At the DFT (LDA) level, rhombohedral Cr2Se3 (chromium(III) selenide) [R-3, rhombohedral] shows a density of states within about 0.2 eV of the Fermi level of 0.157 states/eV per atom and a largest spin moment on one atom of 2.898 μB. In experiments on Cr2Se3 (R-3), the ordered moment is 2.6 μB (for Cr, 6.5 K, quoted from the magnetic structure study of Adachi et al.).
According to DFT-PBEsol, tetragonal Y2BiO2 [I4/mmm, tetragonal] (+0.75% biaxial strain in the (001) plane) (remark: doubtful) has a density of states within about 0.2 eV of the Fermi level of 0.120 states/eV per atom.
At the MACE-MPA-0 (machine-learned potential) level, HfVMn [Imma] shows a shear modulus (Hill average) of 65.78 GPa, a Young's modulus (Hill average) of 176.8 GPa, a Poisson's ratio (Hill average) of 0.344, a longitudinal speed of sound in a polycrystal of 5.172 km/s, a transverse speed of sound in a polycrystal of 2.521 km/s and an elastic Debye temperature of 340.3 K.
At the PBE+D3(BJ) level, hexagonal AlBNAs [P-6m2, hexagonal] shows a mean electron mass of 0.25 m_e.
According to DFT (LDA), α-tin selenide (-1.6% biaxial strain in the (100) plane) has a lowest optical phonon at the zone centre (negative if imaginary) of 31.75 cm⁻¹.
According to optB88-vdW, a freestanding sheet of GeSSe (remark: doubtful) has an ionization energy of 6.06 eV.
At the TPSS level, orthorhombic CsCdF2I [Pmmm, orthorhombic] (remark: doubtful: it includes the strain energy of another functional's geometry) shows an energy of formation of -1.90 eV/atom.
At the GW (G0W0 from PBE) level, hexagonal MgTe (magnesium telluride) [P63/mmc, hexagonal] (at 4 GPa) shows a calculated band gap of 1.69 eV. In the lab, MgTe (phase not stated) at ambient pressure shows a band gap of 3.6 eV.
At the DFT-PBEsol level, trigonal CoCu2Ni [P3m1, trigonal] shows an energy of formation of 0.05 eV/atom.
According to DFT-PBEsol, tetragonal CaHg2Sb2 [I4/mmm, tetragonal] has a density of states within about 0.2 eV of the Fermi level of 0.474 states/eV per atom.
At the DFT-PBE level, tetragonal MgZn3Sb2S [P4/mmm, tetragonal] shows a volume of 24.7 Å³/atom.
At the DFT-PBEsol level, cubic CoFe [Pm-3m, cubic] (+3% uniaxial strain along [111], other dimensions held) shows a mean distance to the nearest neighbour of 2.431 Å, a shortest distance from Co to its first shell of neighbours of 2.431 Å and a longest distance from Co to its first shell of neighbours of 2.495 Å.
At the PBE+U level, monoclinic Mg2MnOsO6 [P21/c, monoclinic] shows an energy of formation of -2.19 eV/atom.
According to DFT-PBE, NbIr3 [Pm-3m] has a density of 18.44 g/cm³, a mean distance to the nearest neighbour of 2.773 Å, a lattice constant a of 3.921 Å and a mean distance from the Nb site to its 12 nearest neighbours of 2.773 Å. Measurements on NbIr3 (Pm-3m) find a density of 18.8 g/cm³ (L12) and a = 3.89 Å (L1_2).
At the AM05 level, rhombohedral Li2ZrMoO6 [R3, rhombohedral] shows a mean electron mass of 2.75 m_e.
According to SevenNet-0 (machine-learned potential), ThCr2Si2-type YIr2Si2 has a lowest optical phonon at the zone centre (negative if imaginary) of 93.71 cm⁻¹.
According to PBE+D3(BJ), hexagonal YAsSe2Te2 [P-6m2, hexagonal] has a volume of 26.9 Å³/atom.
At the DFT (r2SCAN) level, orthorhombic NbRhCoAg [Pmmm, orthorhombic] (+3% biaxial strain in the (001) plane) shows a longest distance from Ag to its first shell of neighbours of 2.852 Å and a strain normal to the (001) plane of -3.098 %.
At the DFT-PBE level, Na2NiF6 [Fm-3m] shows a calculated smallest direct gap of 1.524 eV.
According to PET-OMAD-S (machine-learned potential), tetragonal CsHgIBr2 [P4/mmm, tetragonal] has a bulk modulus of 25 GPa.
At the DFT-PBE level, a freestanding sheet of Ga2NCl shows a calculated band gap of 2.15 eV.
At the DFT-PBEsol level, hexagonal NbWCo6 [P-6m2, hexagonal] (+1.2% biaxial strain in the (0001) plane) shows a density of states within about 0.2 eV of the Fermi level of 0.978 states/eV per atom, an energy relative to the unstrained cell of 5.433 meV/atom and a mean in-plane stress, positive in tension of 6.487 GPa.
At the WC level, orthorhombic Ta2Se5 [Cmmm, orthorhombic] (remark: doubtful: it includes the strain energy of another functional's geometry) shows an energy of formation of -0.37 eV/atom.
At the DFT-PBEsol level, trigonal ScAlN2 [P-3m1, trigonal] shows a lattice constant a of 3.018 Å, a lattice constant c of 14.79 Å, a density of 4.267 g/cm³, a mean distance to the nearest neighbour of 2.124 Å, a shortest distance from Sc to its first shell of neighbours of 2.184 Å and a longest distance from Sc to its first shell of neighbours of 2.185 Å.